First-principles data

With PBE, we obtain for monoclinic WMo2Ni2 (C2/m) (+2% [100] uniaxial strain) a density of states N(E) averaged over approximately EF ± 0.2 eV of 0.755 states/eV per atom, a total energy per atom referenced to zero strain of 5.145 meV/atom and a longitudinal stress in uniaxial tension (+) or compression (−) of 5.742 GPa.
Calculations on tetragonal ordered SnS0.5Se0.5 (P4/mmm) (under uniaxial strain of +1.6% in the [100] direction, other dimensions fixed) with PBEsol (remark: without LO-TO splitting) yield an ω_max(Γ) of 98 1/cm.
With GLLB-SC, we obtain for tetragonal InPS4 (I-4) (+0.75% (100) biaxial strain) a theoretical minimum direct energy gap of 4.176 eV. Experimentally, unstrained InPS4 (I-4) has a band gap of 3.44 eV.
Calculations on BaCaTiNbO6 (P4mm) (at 5 GPa) with PBE yield a volume change of -2.828 %.
With LDA, we obtain for face-centered cubic Co a magnetic moment per atom of 1.47 μB per atom. In experiments on it, the saturation moment per atom is 1.751 μB (β).
Calculations on P-AuBr with PBE+D3(BJ) yield an average electron effective mass of 0.72 m_e.
With r2SCAN, we obtain for monoclinic ordered Fe2As0.5P0.5 (P21/m) (spin-paired calculation) a density of states N(E) averaged over approximately EF ± 0.4 eV of 1.329 states/eV per atom.
Calculations on orthorhombic ScAlO3 (Imma) with SevenNet-0 (machine-learned potential) yield a GH of 86.89 GPa, an isotropic Young's modulus in the Voigt–Reuss–Hill (VRH) scheme of 229.1 GPa, a Hill-averaged Poisson ratio of 0.318, an aggregate compressional wave velocity VP of 8.946 km/s, a speed of sound (shear waves, polycrystal) of 4.622 km/s and a θD^el of 720.1 K. When ScAlO3 (Pnma) is measured, the transverse speed of sound is 4.86 km/s (polycrystal, bulk density 4.15 g/cm3). When ScAlO3 (perovskite, Pnma) is measured, the shear modulus is 140 GPa (isotropic aggregate value) and the longitudinal speed of sound is 10.08 km/s (isotropic aggregate value).